Task: estimate the PBE+D3(BJ) result for MoReSe₄ [P6̄m2] (at 2 GPa).
Answer: density of states N(E) averaged over approximately EF ± 0.2 eV 0.511 states/eV per atom

Q: What does PBE give for SrCaNi₄As₄ [C2/m] (+3% uniaxial deformation along [100])?
A: The density of states N(E) averaged over approximately EF ± 0.2 eV is 0.565 states/eV per atom.

Task: estimate the PBEsol result for Ta₂MoVC₄ [R3̄m] (under biaxial strain of +1.5% in the (0001) plane).
Answer: density of states N(E) averaged over approximately EF ± 0.2 eV 0.357 states/eV per atom, strain energy per atom 8.801 meV per atom and ⟨σ∥⟩ (tension positive) 9.291 GPa

Q: What does LDA give for LaSbN2I2 [Pmm2] (remark: doubtful: the average over energy may be far from the value at the Fermi level itself, and can even change the other way)?
A: The density of states N(E) averaged over approximately EF ± 0.2 eV is 0.319 states/eV per atom.

Task: estimate the PBEsol result for BiGaPSb [Pmm2].
Answer: density of states N(E) averaged over approximately EF ± 0.2 eV 0.380 states/eV per atom and Fermi-surface average of vF 5.286 10⁵ m/s

Q: What does PBEsol give for DyNbS4 [I-4m2]?
A: The density of states N(E) averaged over approximately EF ± 0.2 eV is 1.695 states/eV per atom, the spin polarization around the Fermi energy is -94.55 % and the maximum spin magnetic moment on a single atom is 4.785 μ_B.

Task: estimate the PBEsol result for InGaNSb [R3m] (under biaxial strain of +0.8% in the (0001) plane).
Answer: density of states N(E) averaged over approximately EF ± 0.2 eV 0.226 states/eV per atom, strain energy per atom 0.903 meV per atom and ⟨σ∥⟩ (tension positive) 1.019 GPa

Q: What does PBE give for Mn₂VNbO₆ [R3] (remark: not the ground state)?
A: The density of states N(E) averaged over approximately EF ± 0.2 eV is 0.453 states/eV per atom, the spin polarization around the Fermi energy is 99.18 % and the maximum spin magnetic moment on a single atom is 4.727 μ_B.

Task: estimate the GFN1-xTB (tight binding) result for NbMoS₃Se [P3m1] (under biaxial strain of +1.2% in the (0001) plane).
Answer: density of states N(E) averaged over approximately EF ± 0.2 eV 0.773 states/eV per atom, strain energy per atom 2.540 meV per atom and ⟨σ∥⟩ (tension positive) 1.771 GPa

Task: estimate the PBEsol result for post-perovskite CaRhO₃.
Answer: density of states N(E) averaged over approximately EF ± 0.2 eV 0.470 states/eV per atom, spin polarization around the Fermi energy -33.98 % and maximum spin magnetic moment on a single atom 0.545 μ_B

Task: estimate the rev-vdW-DF2 result for AuTlAsCl [P3m1].
Answer: density of states N(E) averaged over approximately EF ± 0.2 eV 0.559 states/eV per atom

Task: estimate the WC result for NbZrSnO₆ [P3m1].
Answer: density of states N(E) averaged over approximately EF ± 0.2 eV 0.305 states/eV per atom

Task: estimate the PBE result for MgLa₆Ga [P4/mmm].
Answer: density of states N(E) averaged over approximately EF ± 0.2 eV 1.238 states/eV per atom

Q: What does PBEsol+U give for LuHf₂Zr [Pmm2]?
A: The density of states N(E) averaged over approximately EF ± 0.2 eV is 0.779 states/eV per atom and the Fermi-surface average of vF is 2.864 10⁵ m/s.

Q: What does PBE give for FeO [Fm-3m] (+3.38% shear strain between [110] and [001])?
A: The density of states N(E) averaged over approximately EF ± 0.2 eV is 0.663 states/eV per atom, the Fermi-surface average of vF is 3.018 10⁵ m/s, the spin polarization around the Fermi energy is -99.53 %, the maximum spin magnetic moment on a single atom is 3.462 μ_B, the strain energy per atom is 1.114 meV per atom and the τ is 1.100 GPa.
In the lab, FeO (Fm-3m) shows an ordered moment of 4.03 μB (for Fe, for the composition Fe₀.₉₉O, at 8 K, by neutron diffraction, on a powder).

Q: What does r2SCAN give for IrCo₃Si₄ [Pm]?
A: The density of states N(E) averaged over approximately EF ± 0.2 eV is 0.281 states/eV per atom, the spin polarization around the Fermi energy is -19.00 % and the maximum spin magnetic moment on a single atom is 0.573 μ_B.